| crystal | space group | case | functional | remark | cell volume per atom [Å3/atom] | observed |
|---|---|---|---|---|---|---|
| O$_{4}$SiSn | I$\bar{4}$ | - | DFT (PBE) | - | 19 | - |
| Mg$_{3}$S$_{7}$SeZn$_{5}$ | P3m1 | +2% (11$\bar{2}$0) biaxial strain | DFT (PBEsol) | - | 21 | - |
| BiBrIn$_{2}$ | P$\bar{6}$m2 | - | rev-vdW-DF2 | - | 37 | - |
| CrMnTe$_{2}$ | Pnnm | -0.75% (001) biaxial strain | DFT-LDA | - | 19 | - |
| AsHf$_{2}$PRu$_{2}$ | P$\bar{6}$ | +1% (0001) biaxial strain | SevenNet-0 (machine-learned potential) | - | 16 | - |
| SrBiO2I | Cmcm | - | PET-OMat-S+D3(BJ) (machine-learned potential) | - | 23 | volume = 22.80 Å³/atom (diffraction) |
| Co$_{9}$TaTiW | P3m1 | - | PET-OMat-S (machine-learned potential) | - | 12 | - |
| AlIn$_{3}$P$_{4}$ | P$\bar{4}$3m | +1.2% (001) biaxial strain | WC | - | 24 | - |
| B2 ScPt | Pm-3m | - | DFT (PBE) | - | 18 | volume = 17.45 Å³/atom (diffraction) |
| As$_{3}$In$_{4}$Sb | P$\bar{4}$3m | - | GFN1-xTB (tight binding) | - | 30 | - |
| BaO$_{6}$SrZr$_{2}$ | P4/mmm | +2.4% (001) biaxial strain | DFT (PBEsol) | - | 15 | - |
| C15 yttrium dialuminide | - | - | RPBE | - | 21 | - |
| MgPbSe$_{2}$ | R$\bar{3}$m | under an applied pressure of 1 GPa | DFT (r2SCAN) | - | 24 | - |
| Al$_{3}$As$_{2}$GaSb$_{2}$ | Amm2 | - | PBE+D4 | - | 26 | - |
| LuYAl2O6 | Pmma | Pmma order with 33% unlike pairs | DFT (PBE) | - | 10 | - |
| MgZn4O5 | C2/m | +2.25% uniaxial strain along [001] | r²SCAN+D4 | - | 10 | - |
| AlCu | P4/mmm | - | DFT (PBE) | - | 14 | AlCu (C2/m): volume = 14.03 Å³/atom (diffraction) |
| ThNi2Ge2 | P4/nmm | - | SevenNet-0 (machine-learned potential) | - | 17 | - |
| lanthanum scandate | P3m1 | - | SevenNet-l3i5 (machine-learned potential) | - | 14 | LaScO3 (Pnma): volume = 13.31 Å³/atom (diffraction) |
| AuCu$_{2}$Ni$_{3}$Sn$_{2}$ | Pm | - | PET-OMat-S (machine-learned potential) | - | 14 | - |
| B2 AlPt | - | - | DFT (PBEsol) | - | 14 | - |
| CoNiRuSi$_{6}$ | Imm2 | - | DFT (PBEsol) | - | 13 | - |
| Ge$_{3}$Ru$_{4}$Si | R3 | -1.5% (0001) biaxial strain | DFT (r2SCAN) | - | 14 | - |
| O$_{9}$Pb$_{3}$Ti$_{2}$Zr | Pmm2 | uniaxially strained by +0.75% along [100] | MACE-MPA-0 (machine-learned potential) | doubtful: it relaxed to a cell whose proportions differ from the given one's by over 8% | 15 | - |